| Compound | Symmetry | Method | Remark | Bulk modulus [GPa] | measured |
|---|---|---|---|---|---|
| trigonal HfZrO | P3m1 | DFT-PBEsol | - | 184 | - |
| ScPdP | P-62m | DFT-PBEsol | - | 152 | - |
| trigonal Ba3Sc2ZrO9 | P-3m1 | DFT-PBEsol | - | 136 | - |
| half-Heusler TiNiGe | F-43m | DFT (r2SCAN) | - | 160 | - |
| tetragonal BaAg2GaGe | P4/nmm | DFT-PBEsol | - | 64 | - |
| MnP-type NiSi | Pnma | DFT-PBEsol | - | 185 | bulk modulus = 165 GPa (powder, 300 K, synchrotron X-ray diffraction in a diamond anvil cell) |
| Ti2Ir3Sn2 | R3m | PET-OMat-S (machine-learned potential) | doubtful: the cell is unstable against strain in DFT | 172 | - |
| Ti4GeC2Bi | P-6m2 | DFT-PBEsol | - | 140 | - |